Computed values

Crystal & Symmetry & Case & Method & Result & measured \\
\hline
LaRuBN & P4/nmm & - & isotropic Eliashberg theory in PBEsol & superconducting temperature by isotropic Eliashberg theory 4.3 K & - \\
MgHg & Pm-3m & - & r2SCAN, for the best-conducting or the mean polarisation & energy of the lowest plasmon for the best-conducting or the mean polarisation 9.12 eV & - \\
Ba$_3$Pb$_5$S$_8$ & Pmm2 & - & r2SCAN+rVV10, averaged at 300 K & mean hole mass 0.54 mₑ & - \\
KSn2Cl5 & I4/mcm & - & r2SCAN+rVV10 & energy of formation -1.51 eV per atom & - \\
SrIn$_2$Ga$_2$ & I4/mmm & - & DFT-r2SCAN & net moment 0.00 μB per atom & - \\
CaMgIn6 & P4/mmm & - & DFT-r2SCAN & width of the hyperbolic range of photon energy 0.00 eV; chroma C* 3; lightness L* 94; redness a* -1; yellowness b* 3; least plasma energy over polarisations 7.50 eV & - \\
La2Sn2O7 & Fd-3m & - & DFT-r2SCAN & density-of-states mass of the electrons 0.36 mₑ; electron mass in the lightest direction 0.37 mₑ; electron mass in the heaviest direction 0.37 mₑ; electrons' distance to the next band at their edge 1.87 eV; density-of-states mass of the holes 4.34 mₑ; hole mass in the lightest direction 1.97 mₑ & - \\
Na$_3$Ca$_2$SbO$_6$ & C2/m & - & DFT-r2SCAN & electronic permittivity by r2SCAN 3.11 & - \\
TlIF & C2/m & - & DFT-r2SCAN & electronic permittivity 4.37 & - \\
ZnIn$_2$SeS$_2$ & P3m1 & - & r2SCAN+rVV10 & computed band gap 0.35 eV & - \\
rhodium(III) iodide & C2/m & - & r2SCAN+rVV10 & net moment 0.00 μB per atom & - \\
ditellurium pentoxide & P2$_1$ & - & DFT-r2SCAN & mean electron mass 1.15 electron masses & - \\
CsBeF$_3$ & Cmc2$_1$ & - & DFT-r2SCAN & density 3.61 g/cm³; energy above competing phases -1 meV/atom; cohesive energy 4.81 eV/atom & - \\
K$_4$Li$_3$Be$_3$(BF$_4$)F$_{12}$ & Cc & - & r2SCAN+rVV10 & density 2.17 g/cm³; energy above competing phases 28 meV/atom; cohesive energy 4.82 eV/atom & - \\
Bi$_2$MgTe$_4$ & R$\bar{3}$m & - & r2SCAN+rVV10 & mean electron mass 0.24 electron masses & - \\
ZrAu & Pm-3m & - & DFT-PBEsol & net moment 0.00 μB per atom & - \\
zirconium carbosulfide MAX phase & - & - & DFT-r2SCAN & volume 15.5 Å³ per atom & volume = 15.12 Å³/atom (diffraction) \\
Na2C2 & I41/acd & - & r2SCAN with independent particles and HSE06's gap & electronic permittivity by independent particles 2.64; Abbe number 29.1; spread of the onset of absorption between polarisations 0.52 eV; absorption coefficient at 589 nm 0.00 per μm & - \\
ThHg$_2$ & P6/mmm & - & DFT-r2SCAN & energy of formation -0.34 eV per atom & - \\
Na$_2$Tl & Immm & - & DFT-r2SCAN & net moment 0.00 μB per atom & - \\
TaSiSb & P4/nmm & - & rev-vdW-DF2 & net moment 0.00 μB per atom & - \\
La$_4$NTe$_4$ & P$\bar{4}$3m & - & r2SCAN+rVV10 & net moment 0.00 μB per atom & - \\
HfV$_2$ & I4$_1$/amd & - & DFT-r2SCAN & largest atomic moment 1.07 μB; magnetisation 0.00 T; size of the spin polarisation at Fermi level 0.0 %; lead of parallel spins over the best other order -21 meV per magnetic atom & - \\
scandium oxychloride & Pmmn & - & GW (G0W0@r2SCAN) & computed band gap 7.37 eV & - \\
Sr$_2$RhTaO$_6$ & P2$_1$/c & - & DFT-r2SCAN & density 7.37 g/cm³; energy above competing phases -33 meV/atom; cohesive energy 6.15 eV/atom & - \\
RbNaZnTe2 & C2/c & - & r2SCAN+rVV10 & density 4.11 g/cm³; energy above competing phases 35 meV/atom; cohesive energy 2.65 eV/atom & - \\
LuCCl & C2/m & - & r2SCAN+rVV10 & mean plasma frequency within the layers 5.03 eV & - \\
Li$_{18}$Cu$_{12}$P$_{13}$ & R3 & wavelength: 633, thickness: 10 & DFT-r2SCAN & least plasma energy over polarisations 3.22 eV; ratio of the second-greatest to the greatest of the three principal plasma energies 1; width of the clear window above the lowest plasmon 0.64 eV; reflectance at 633 nm 57 %; plasmonic quality −ε1/ε2 at 633 nm 1.48; lightness L* 46 & - \\
AgGaSiSe$_4$ & I$\bar{4}$ & - & r2SCAN+rVV10 & density 5.11 g/cm³; cohesive energy 3.64 eV/atom & AgGaSiSe4 (orthorhombic): density = 5.003 g/cm³ (180 K, calculated from X-ray cell) \\
Rb2Mo3As3 & P-6m2 & - & DFT-PBEsol & mean linear thermal expansion at 300 K in the full quasi-harmonic approximation by PBEsol 21.1 10⁻⁶/K; share of the other modes' expansion at 300 K that stiffening modes cancel, by PBEsol 0.0 %; adiabatic warming under pressure at 300 K by PBEsol 10.8 K/GPa & - \\
SrO & P63/mmc & - & the Bethe-Salpeter equation (on r2SCAN's bands) & binding energy of the lowest singlet exciton by the Bethe-Salpeter equation 0.615 eV; height of the first bright exciton above the lowest singlet 84 meV; separation of the lowest singlet from the first that isn't dark 84 meV; total oscillator strength of the first bright exciton 1.42 per nm³; best-polarised oscillator strength of the first bright exciton 4.3 per nm³; height of the lowest singlet exciton above the lowest triplet 32.9 meV & - \\
YHS & P$\bar{6}$m2 & - & DFT-HSE06 & computed least direct gap 3.06 eV & - \\